Calculated properties

Calculations on Co2AlSi2 [P-3m1] (+0.75% biaxial strain in the (10-10) plane) with HSE12s yield an average volume per atom of 11.8 Å³/atom.
With DFT-r2SCAN, we obtain for AlBN2 [P-4m2] (biaxially strained by +2% in the (001) plane) a (001) out-of-plane strain of -1.277 %.
Calculations on Mn3FeAl4 [P4/mmm] (biaxially strained by +3% in the (110) plane) with v2-sregTM yield a total magnetic moment per atom of 0.87 Bohr magnetons per atom.
Calculations on ordered In0.5Al0.5P0.25Sb0.75 [R3m] with PET-OMAD-S (machine-learned potential) yield a lowest optical phonon frequency at Γ (imaginary shown as negative) of 29.32 cm-1, an average lattice thermal conductivity at 300 K of 4.494 W/(m K), a phonon thermal conductivity perpendicular to the c-axis at 300 K of 5.697 W/(m K), a lattice contribution to the c-axis thermal conductivity at 300 K of 2.087 W/(m K) and an isotropic average of the lattice thermal conductivity tensor at 300 K in the absence of isotopic disorder of 4.510 W/(m K).
Calculations on BeZn3Se4 [P-43m] with MACE-MPA-0+D3(BJ) (machine-learned potential) yield a formation energy per atom of -0.70 eV atom⁻¹.
With BEEF-vdW, we obtain for PtCd3 [P4/mmm] an average volume per atom of 20.6 Å³/atom.
With DFT-PBEsol, we obtain for ordered Cd0.4Zn0.6Se0.6Te0.4 [R3m] (biaxially strained by -0.5% in the (11-20) plane) (remark: doubtful: the gap is so narrow that the bands may be crossed or inverted) a computed band gap Eg of 0.02 eV.
In experiments on SrAl2O4 (P21), the band gap is 6.5 eV. Calculations on SrAl2O4 [P21/m] with DFT-HSE06 yield a computed band gap Eg of 6.51 eV.
With HSE06+D3, we obtain for CBiO3 [R-3m] an average volume per atom of 13.8 Å³/atom.
Calculations on CrCu2ScN [P4/mmm] with DFT-PBEsol yield a crystal density of 6.427 g/cc, a mean nearest-neighbour (NN) spacing of 2.118 Å, a lattice parameter along the a axis of 4.024 Å, a cell parameter along the c axis of 3.799 Å and an average Cu-site bond length (2 nearest neighbors) of 2.012 Å.
Calculations on Se4O9 [R-3] with DD-PBE0 yield a computed minimum direct band gap of 3.272 eV.
With DFT-HSE06, we obtain for K2CdSnBi2 [P3m1] (at the lattice parameters of K2PbSnBi2) an electronic DOS in a window of about ±0.2 eV centered on the Fermi energy of 0.130 states/eV per atom.